Sr2Mg(AsO4)2 (P21/c) by HSE06 → calculated lowest direct bandgap 5.58 eV
CuMgInTe3 (Cm) by HSE06 → calculated lowest direct bandgap 1.38 eV, calculated band gap including spin-orbit coupling 1.21 eV, mass density 5.12 g/cm3, signed distance to the hull of all other phases (positive above) 20 meV/atom
Na2HgSnTe4 (I-4) by HSE06 → calculated lowest direct bandgap 1.65 eV, calculated band gap including spin-orbit coupling 1.44 eV
Sn2Ge2O7 (C2) by HSE06 → calculated lowest direct bandgap 3.54 eV
beta-Ga2Se3 by r²SCANh → calculated lowest direct bandgap 2.20 eV, calculated band gap including spin-orbit coupling 2.15 eV, mass density 4.98 g/cm3, signed distance to the hull of all other phases (positive above) -22 meV/atom; vs experiment: band gap 1.98 eV (β, 300 K, electrical), band gap 1.98 eV (β, 300 K, indirect, optical absorption)
Hf3GeO8 (I-42m) by HSE06 → calculated lowest direct bandgap 6.57 eV, calculated band gap including spin-orbit coupling 6.36 eV, mass density 9.44 g/cm3, signed distance to the hull of all other phases (positive above) 16 meV/atom
CdZn4Te4S (I-4) by HSE06 → calculated lowest direct bandgap 2.17 eV, calculated band gap including spin-orbit coupling 1.91 eV
AgInCr4S8 thiospinel by HSE06 → calculated lowest direct bandgap 1.36 eV
Dy5Si2BO13 (Pm) by HSE06 (remark: 4f levels left out) → calculated lowest direct bandgap 6.28 eV, calculated band gap including spin-orbit coupling 6.24 eV
LiAg7Hf4(PO4)8 (P1) by r²SCANh → calculated lowest direct bandgap 3.77 eV, calculated band gap including spin-orbit coupling 3.72 eV, mass density 5.10 g/cm3, signed distance to the hull of all other phases (positive above) 41 meV/atom
Mg3BN3 (P63/mmc) by r²SCANh → calculated lowest direct bandgap 2.51 eV, mass density 2.42 g/cm3, signed distance to the hull of all other phases (positive above) 19 meV/atom; vs experiment: density 2.4 g/cm³ (hexagonal, Mg3BN3(I), low-pressure phase, calculated from lattice parameters)
Si3As4 (I-42m) by HSE06 → calculated lowest direct bandgap 1.13 eV, calculated band gap including spin-orbit coupling 0.54 eV
ZrSnO4 (Cmmm) by HSE06 → calculated lowest direct bandgap 3.96 eV, calculated band gap including spin-orbit coupling 3.96 eV, mass density 6.10 g/cm3, signed distance to the hull of all other phases (positive above) 35 meV/atom
As2S3 (P21/c) by HSE06+D3 → calculated lowest direct bandgap 2.75 eV, calculated band gap including spin-orbit coupling 2.51 eV, mass density 3.75 g/cm3, signed distance to the hull of all other phases (positive above) -30 meV/atom; vs experiment: band gap 2.5 eV (monoclinic), density 3.49 g/cm³ (orpiment, specific gravity); As2S3 (phase not stated): smallest direct gap 2.9 eV (single crystal, 10 K, strong direct-transition edge, optical absorption)
TlV3O8 (P2_1/m) by HSE06 → calculated lowest direct bandgap 3.35 eV, mass density 4.60 g/cm3, signed distance to the hull of all other phases (positive above) 4 meV/atom
K2NiF4-type Ca2SiO4 by r2SCAN → calculated lowest direct bandgap 5.72 eV
CdAl4Sb4S (Cm) by HSE06 → calculated lowest direct bandgap 0.10 eV, calculated band gap including spin-orbit coupling 0.09 eV
Bi2O2Te (I4/mmm) by r2SCAN → calculated lowest direct bandgap 1.42 eV
LaTaON2 (Fmmm) by HSE06 → calculated lowest direct bandgap 1.69 eV, calculated band gap including spin-orbit coupling 1.62 eV; vs experiment: LaTaON2 (alloy, Imma): band gap 2.0 eV (optical measurement); LaTaON2 (C2/m): band gap 1.99 eV (powder, diffuse reflectance)
AgCoS2 (R-3m) by r2SCAN → calculated lowest direct bandgap 1.23 eV
orthorhombic YFeO3 by HSE06 → calculated lowest direct bandgap 3.63 eV; vs experiment: band gap 2.58 eV
gamma-GeTe (Pnma) by HSE06 → calculated lowest direct bandgap 0.60 eV
Ge3As2Te6 (R-3m) by HSE06 → calculated lowest direct bandgap 0.53 eV, calculated band gap including spin-orbit coupling 0.27 eV
monoclinic MnGeO3 by r²SCAN+U → calculated lowest direct bandgap 1.87 eV
LaSbO4 (P2_1/c) by HSE06 → calculated lowest direct bandgap 4.96 eV
Sc2Se5O13 (P-1) by HSE06 → calculated lowest direct bandgap 4.51 eV, calculated band gap including spin-orbit coupling 4.49 eV
NaSrCaSi4O10F (P-1) by HSE06 → calculated lowest direct bandgap 6.72 eV
Ti3GeO8 (P2/m) by HSE06 → calculated lowest direct bandgap 3.19 eV, calculated band gap including spin-orbit coupling 3.19 eV
NbSiO4 (Pmmn) by HSE06 → calculated lowest direct bandgap 2.43 eV, calculated band gap including spin-orbit coupling 1.88 eV
ZnAlAsSe (R3m) by r²SCAN+rVV10 → calculated lowest direct bandgap 2.00 eV
Ca4TiN4 (P-1) by r²SCANh → calculated lowest direct bandgap 2.67 eV, mass density 3.12 g/cm3, signed distance to the hull of all other phases (positive above) -52 meV/atom
RbInTe2 (I4/mcm) by HSE06 → calculated lowest direct bandgap 2.17 eV